Formula, Space group, System, Method, Remark, Result, lab value
Ga2IrLi, Fm-3m, -, r²SCAN, -, B_0 142 GPa, -
B1 YS, -, -, GGA-PBEsol, -, C44 25.01 GPa; ν_VRH 0.294; longitudinal sound velocity v_l (polycrystalline) 5.871 km/s; polycrystalline transverse sound velocity 3.171 km/s; θ_D from elastic constants 386.1 K, "C44 30 GPa, Poisson's ratio 0.284 (single crystal, isotropic average of ultrasonic single-crystal elastic constants), longitudinal speed of sound 5.794 km/s (single crystal, isotropic average of ultrasonic single-crystal elastic constants), transverse speed of sound 3.181 km/s (single crystal, isotropic average of ultrasonic single-crystal elastic constants), Debye temperature 358 K (single crystal, calorimetric, low-temperature specific heat)"
Pt3IrSi4, Cm, -1% uniaxial strain along [001], r²SCAN, -, lattice parameter a 11.05 Å; unit-cell parameter b 7.215 Å; c-axis lattice parameter 5.929 Å; density 12.50 g cm⁻³; mean nearest-neighbour distance 2.406 Å; shortest Pt nearest-neighbour distance 2.408 Å, -
Pt5Mo, Cm, -, LDA, -, density 20.13 g cm⁻³; mean nearest-neighbour distance 2.698 Å; lattice parameter a 10.26 Å; unit-cell parameter b 2.753 Å; c-axis lattice parameter 6.497 Å; β (conventional cell) 105.7 degrees, -
Nb2CO2, -, "sheet, -2% biaxial strain in its plane", GGA-PBEsol, -, WF 5.85 eV, -
TiZrPb2O6, P4mm, -, GGA-PBE, without LO-TO splitting, maximum zone-center phonon frequency (no LO-TO splitting) 741 cm^-1, -
TlInClBr, P4mm, -, GGA-PBE, -, ⟨ε_∞⟩ 5.765, -
HfMg4SiO8, C2/m, "ε_[010] = -1%, uniaxial", PET-OMAD-S (machine-learned potential), -, strain energy 0.535 meV atom⁻¹; uniaxial normal stress (compression negative) -1.611 GPa, -